Computed values

AM05 gives Cu2ZnSnS4 (I-4) (+1% biaxial strain in the (001) plane) a computed minimum direct energy gap of 0.322 eV.
PET-MAD-S 1.6 (machine-learned potential) gives Al2 Ca1 (P6/mmm, No. 191) (P6/mmm before relaxation) a VRH shear modulus G of 38.99 GPa, a Hill-averaged Young's modulus of 91.67 GPa, an elastic constant C11 of 133.5 GPa, an elastic constant C12 of 21.25 GPa, an elastic constant C13 of 32.08 GPa and an elastic constant C33 of 42.88 GPa. When Al2 Ca1 (Fd-3m) is measured, the Young's modulus is 85.5 GPa (nanoindentation).
GGA-PBEsol predicts that Al1 Ga2 P3 (Cc, No. 9) (remark: doubtful) has an electron effective mass of 0.33 m_e.
PBE+D3(BJ) predicts that Ag1 In2 Sn2 (I4/mmm, No. 139) ([110] axis strained uniaxially by +1%) has a mean density of states in a window of roughly ±0.2 eV centred on EF of 0.417 states/eV per atom.
SevenNet-0 (machine-learned potential) predicts that Ge1 O8 Si2 Sn1 (P2/m, No. 10) (remark: without LO-TO splitting) has a top zone-centre optical mode of 870 1/cm.
GGA-PBE predicts that Ni5 Si3 (Cmmm, No. 65) has an atomic volume of 11.1 A^3/atom.
rigid-ion Morse (force field) gives SrCaSn2O6 (P4/mmm) an atomic volume of 13.2 A^3/atom.
mBJ predicts that C2 O6 Sn1 (C222, No. 21) has a computed minimum direct energy gap of 3.792 eV.
PBE+D3(BJ) predicts that Bi1 In1 Se2 Te1 (R3m, No. 160) has a mass density of 7.101 g/cm³, an avg. NN distance rNN of 2.883 angstrom, a lattice parameter along the a axis of 4.168 angstrom, a lattice parameter c of 28.42 angstrom and an average Bi-site bond length (6 nearest neighbors) of 2.975 angstrom.
GGA-PBE predicts that Hg1 Lu1 V1 (Fmm2, No. 42) ((010) in-plane biaxial strain of -3%) has a net magnetization of 0.00 Bohr magnetons per atom.
GGA-PBE predicts that Ga1 Pb3 (P6_3/mmc, No. 194) ((0001) in-plane biaxial strain of +2%) has a lattice parameter along the a axis of 6.980 angstrom, a lattice parameter c of 5.695 angstrom, a mass density of 9.556 g/cm³, an avg. NN distance rNN of 3.444 angstrom, a shortest Ga nearest-neighbour distance of 3.470 angstrom and a maximum first-shell bond length around gallium of 3.490 angstrom.
GGA-PBE gives Ag1 Ca2 O6 Os1 (Fm-3m, No. 225) a computed Eg of 0.00 eV.
GGA-PBEsol gives BiScO3 (bismuth scandium oxide) (R3c, No. 161) (-1.5% biaxial strain in (0001), no Poisson relaxation) a directionally averaged hole effective mass (harmonic mean) of 1.609 m_e, an E(ε) − E(0) of 6.787 meV per atom and a mean in-plane normal stress in the tension-positive convention of -5.626 GPa.
GGA-PBE predicts that a sheet of MgIn2Se4 has an EA of 4.23 eV.
GGA-PBE gives rutile titanium(IV) oxide an atomic volume of 10.7 A^3/atom. When it is measured, the volume is 10.38 Å³/atom (diffraction).
GGA-PBEsol gives ZrAu (Pm-3m) (on the lattice of TiAu) (remark: doubtful) a mean density of states in a window of roughly ±0.2 eV centred on EF of 1.031 states/eV per atom.